First-principles data

QSGW with the vertex run on 1T-ZrSe2 (space group P-3m1) finished: quasiparticle band gap from QSGW including vertex corrections = 1.12 eV, smallest direct gap in vertex-corrected quasiparticle self-consistent GW = 2.06 eV [experimental value: band gap 1.2 eV, smallest direct gap 1.61 eV]